Q: What does HSE06 give for CsBeVS₃ (space group #63)?
A: The maximum on-site magnetic moment is 1.78 Bohr magnetons, the μ0M is 0.00 T and the energy gain of the FM state over the most stable alternative spin configuration is -5 meV per magnetic atom.

Task: estimate the HSE06 result for SrLaGaReO₆ (space group #146).
Answer: maximum on-site magnetic moment 1.38 Bohr magnetons, μ0M 0.14 T and energy gain of the FM state over the most stable alternative spin configuration -163 meV per magnetic atom

Task: estimate the r²SCAN result for Fe₃Rh (space group #225).
Answer: maximum on-site magnetic moment 3.12 Bohr magnetons, μ0M 2.22 T, magnitude of the spin polarization at the Fermi level 36 % and energy gain of the FM state over the most stable alternative spin configuration 231 meV per magnetic atom
As measured, Fe0.75Rh0.25 (alloy) has a saturation moment per atom of 2.39 μB (0 K).

Task: estimate the r²SCAN result for Mn₃Ni₂₄Ge₄Sb (space group #221).
Answer: maximum on-site magnetic moment 3.56 Bohr magnetons, μ0M 0.65 T, magnitude of the spin polarization at the Fermi level 29 % and energy gain of the FM state over the most stable alternative spin configuration 37 meV per magnetic atom

Q: What does r²SCAN give for Li₂YMn₂Zr₂N₆H (space group #8)?
A: The maximum on-site magnetic moment is 3.51 Bohr magnetons, the μ0M is 0.00 T and the energy gain of the FM state over the most stable alternative spin configuration is -309 meV per magnetic atom.

Q: What does r²SCAN give for Cd₃Cr₉S₁₆ (space group #115)?
A: The maximum on-site magnetic moment is 3.25 Bohr magnetons, the μ0M is 0.61 T and the energy gain of the FM state over the most stable alternative spin configuration is 9.9 meV per magnetic atom.

Task: estimate the r²SCAN result for Ti₂VCoZnSi (space group #11).
Answer: maximum on-site magnetic moment 1.08 Bohr magnetons, μ0M 0.00 T and magnitude of the spin polarization at the Fermi level 0.00 %

Q: What does r²SCAN give for indium manganite (MnInO₃) (space group #9)?
A: The maximum on-site magnetic moment is 3.34 Bohr magnetons, the μ0M is 0.83 T, the magnitude of the spin polarization at the Fermi level is 100 % and the energy gain of the FM state over the most stable alternative spin configuration is 14.2 meV per magnetic atom.
In experiments on MnInO3 (P63cm), the ordered moment is 3.25 μB (for Mn, at 1.5 K, by neutron diffraction, on a powder).

Task: estimate the HSE06 result for Cd₂NiO₂(OH)₂ (space group #166).
Answer: maximum on-site magnetic moment 1.72 Bohr magnetons and μ0M 0.00 T

Task: estimate the r2SCAN+rVV10 result for PtO(SeO₄) (space group #82) (remark: the magnetic order is undecided).
Answer: maximum on-site magnetic moment 0.30 Bohr magnetons, μ0M 0.00 T, magnitude of the spin polarization at the Fermi level 0.00 % and energy gain of the FM state over the most stable alternative spin configuration -3 meV per magnetic atom

Task: estimate the r2SCAN+U result for AgCrVO₄ (space group #2) (remark: the magnetic order is undecided).
Answer: maximum on-site magnetic moment 2.42 Bohr magnetons, μ0M 0.50 T and energy gain of the FM state over the most stable alternative spin configuration 0.0 meV per magnetic atom

Task: estimate the r²SCAN result for TmCrGe (space group #129) (remark: 4f moments left out).
Answer: maximum on-site magnetic moment 3.37 Bohr magnetons, μ0M 0.00 T, magnitude of the spin polarization at the Fermi level 0.00 % and energy gain of the FM state over the most stable alternative spin configuration -469 meV per magnetic atom

Q: What does PBEsol give for Co₂Pd₁₄S₇ (space group #42)?
A: The maximum on-site magnetic moment is 1.55 Bohr magnetons, the μ0M is 0.15 T, the magnitude of the spin polarization at the Fermi level is 54 % and the energy gain of the FM state over the most stable alternative spin configuration is 6 meV per magnetic atom.

Task: estimate the PBEsol result for LuMnC₂ (space group #194).
Answer: maximum on-site magnetic moment 1.39 Bohr magnetons, μ0M 0.40 T, magnitude of the spin polarization at the Fermi level 11 % and energy gain of the FM state over the most stable alternative spin configuration 5 meV per magnetic atom

Q: What does r²SCAN give for Li₂₃PdTe₁₂ (space group #25) (remark: the magnetic order is undecided)?
A: The maximum on-site magnetic moment is 0.24 Bohr magnetons, the μ0M is 0.01 T, the magnitude of the spin polarization at the Fermi level is 49 % and the energy gain of the FM state over the most stable alternative spin configuration is 4 meV per magnetic atom.

Task: estimate the r²SCAN result for LuCr₄Si₂ (space group #58).
Answer: maximum on-site magnetic moment 2.40 Bohr magnetons, μ0M 0.00 T, magnitude of the spin polarization at the Fermi level 0.00 % and energy gain of the FM state over the most stable alternative spin configuration -424.2 meV per magnetic atom